Simulation summary

Task: estimate the r²SCAN result for Fe2MnGa (space group Fm-3m).
Answer: volume 13 Å³/atom

Measurements on MnSe2 (Pa-3) find a volume of 22.02 Å³/atom (diffraction).
Task: estimate the revPBE+D3 result for pyrite-type MnSe2 (remark: D3 may have made this false).
Answer: volume 19 Å³/atom

When P4O10 (R3c) is measured, the volume is 14.59 Å³/atom (diffraction).
Q: What does DFT-LDA give for hexagonal P4O10 (space group R3c, #161)?
A: The volume is 13 Å³/atom.

Q: What does vdW-DF3-opt2 give for monoclinic Fe4Al13?
A: The volume is 14 Å³/atom.

Experiment gives B1 Li2 Pt3 (P4332) a volume of 12.84 Å³/atom (diffraction).
Task: estimate the MS2 result for B1 Li2 Pt3 (space group P4_332, #212).
Answer: volume 13 Å³/atom

When Bi2MoO6 (Pca21) is measured, the volume is 13.64 Å³/atom (diffraction).
Q: What does r²SCAN+D4 give for γ(H)-Bi2MoO6?
A: The volume is 15 Å³/atom.

Experiment gives K1 Sb1 Se2 (P-1) a volume of 30.48 Å³/atom (diffraction).
Task: estimate the AM05 result for K1 Sb1 Se2 (space group P-1, #2).
Answer: volume 34 Å³/atom

Experiment gives As2O3 (P21/c) a volume of 15.30 Å³/atom (diffraction).
Q: What does r²SCAN+rVV10 give for claudetite (As2O3) (space group P21/c)?
A: The volume is 15 Å³/atom.